We ran r2SCAN+rVV10 on NiAs-type ZrTe (P6₃/mmc) and found that its crystallographic density D_x is 7.62 g/cc, its signed distance to the hull of all other phases (positive above) is 81 meV atom⁻¹, its cohesive energy of the solid is 5.24 eV atom⁻¹ and its electronic density of states at the Fermi level N(E_F) is 0.36 per eV per atom.

We ran r2SCAN+rVV10 on LaYbSe₃ (Cmcm) and found that its mean atomic volume is 26.8 A^3/atom. In the lab, LaYbSe3 (Cmcm) shows a volume of 26.41 Å³/atom (diffraction).

We ran r2SCAN+rVV10 on Ba₂ZrSe₂S₂ (I4/mmm) and found that its shear modulus of elasticity is 30 GPa and its modulus of elasticity is 78 GPa.

When the (110) surface of Ti4Nb3Al9 (P4/mmm) is calculated with DFT (r2SCAN), the surface energy is 1.82 J m⁻².

We ran HSE06+D3 on Ag2HgSnSe3S (Cm) and found that its computed E_g (direct) is 0.61 eV, its computed SOC-corrected band gap is 0.56 eV, its crystallographic density D_x is 6.41 g/cc and its signed distance to the hull of all other phases (positive above) is 24 meV atom⁻¹.

We ran DFT (r2SCAN) on interstitial S in Ti3AlC4 (Pm-3m) and found that its change in total magnetic moment of the cell on adding one S atom is 0.00 μ_B.

When the (112) face of Dy₂Rh₂In (Immm) is calculated with DFT (r2SCAN), the molecular CH₄ adsorption energy (DFT, r2SCAN) is -0.25 eV.

We ran DFT (r2SCAN) on Mn₅Co (Cmmm) and found that its bulk modulus is 94 GPa.

We ran r2SCAN+U on FeAlO3 (R-3) and found that its surface V_O formation energy is 3.36 eV.

When LiPd2Sn (Fm-3m) (pair: Li Sn) is calculated with PET-MAD scaled to r2SCAN, in a cluster expansion on structures that the potential relaxed and DFT didn't, the order–disorder T_c (MLIP cluster expansion, rescaled to DFT) is 3640 K, the temperature at which the structure becomes fully disordered in a machine-learning potential's cluster expansion, rescaled to DFT is 3940 K, the antisite concentration at 1000 K from a DFT-scaled cluster expansion of a machine-learned potential is 0.0 % and the ordering energy from an MLIP-based cluster expansion, scaled to DFT is 132 meV atom⁻¹.

When NbP (I4₁md) is calculated with r2SCAN+rVV10, the mean atomic volume is 15.9 A^3/atom.

We ran DFT (r2SCAN) on Cs₈Hg₇RuH₈F₄₈ (P1) and found that its bulk modulus is 16 GPa.

We ran r2SCAN+rVV10 on the (101) face of La₁₆MoPd₁₅Sb₃₂ (I4̄2m) and found that its surface energy is 1.02 J m⁻².

When GeSiTe3 (P-1) is calculated with r2SCAN+D4, the magnetic moment is 0.00 Bohr magnetons per atom.

When CuIn₃Se₅ (P1) is calculated with r2SCAN+rVV10, the mean atomic volume is 26.7 A^3/atom.

We ran DFT (r2SCAN) on the (210) surface of B20 NiSi (P213) (no spin) and found that its vacuum work function is 4.83 eV. As measured, NiSi (Pnma) has a work function of 4.82 eV.